Computed values

r2SCAN meta-GGA gives CsSnI$_{3}$ in Pmmm, #47 an effective hole mass m$_{h}$* along the direction of largest mass of 1.331 mₑ and a splitting between the top two valence bands at the VBM of 1.45 eV.
r2SCAN meta-GGA gives TlAgSe in Pnma, #62 a magnetization M of 0.0 Bohr magnetons per atom.
r2SCAN meta-GGA predicts that hexagonal CsMgCl$_{3}$ in P6$_{3}$/mmc, #194 has a computed direct gap E$_{g}$^dir of 6.09 eV. Experimentally, it has a band gap of 8.5 eV.
r2SCAN meta-GGA predicts that K$_{2}$Si$_{4}$O$_{9}$ in P6$_{3}$/m, #176 has a crystal density of 3.07 g/cm^3, an energy relative to competing phases of -6 meV atom⁻¹ and a crystal binding energy relative to isolated atoms of 5.93 eV per atom. Measurements on K2Si4O9 (phase not stated) find a density of 2.335 g/cm³.
r2SCAN meta-GGA predicts that Sc$_{2}$Zr$_{3}$S$_{7}$ in C2/m, #12 has an E$_{f}$ of -2.0 eV per atom.
r2SCAN meta-GGA predicts that Os2TaGa in Fm-3m has a magnetization M of 0.0 Bohr magnetons per atom.
r2SCAN meta-GGA gives Cs3Ag3As2 in R-3m a r2SCAN-calculated ε$_{inf}$ of 6.52.
r2SCAN meta-GGA gives Rh2HfAl in Fm-3m an E$_{f}$ of -1.1 eV per atom.
r2SCAN+U, harmonic predicts that β-Li$_{2}$TiO$_{3}$ in C2/c, #15 has a r2SCAN+U frequency of the lowest zone-center optical mode (imaginary reported as negative) of 91 1/cm, a highest Γ-point phonon frequency without LO-TO splitting (r2SCAN+U) of 737 1/cm, a minimum phonon frequency over cell-doubling q-points calculated with r2SCAN+U (negative values indicate imaginary modes) of 64 1/cm, a r2SCAN+U most negative phonon frequency (0 if no imaginary modes) of 0 1/cm, a highest lattice vibrational frequency from r2SCAN with a Hubbard U correction of 775 1/cm and a r²SCAN+U mean phonon frequency ⟨ω⟩ of 387 1/cm.
r2SCAN meta-GGA gives CoMoN$_{2}$ in P$\bar{6}$m2, #187 a crystal density of 7.87 g/cm^3, an energy relative to competing phases of 128 meV atom⁻¹, a crystal binding energy relative to isolated atoms of 5.21 eV per atom and a Fermi-level density of states of 0.12 per eV per atom.
r2SCAN+rVV10 gives Ti(N$_{3}$)Cl$_{3}$ in Cm, #8 a magnetization M of 0.0 Bohr magnetons per atom.
r2SCAN+rVV10 predicts that NaTlAl2Te4 in I422 has a computed band-gap energy of 2.2 eV.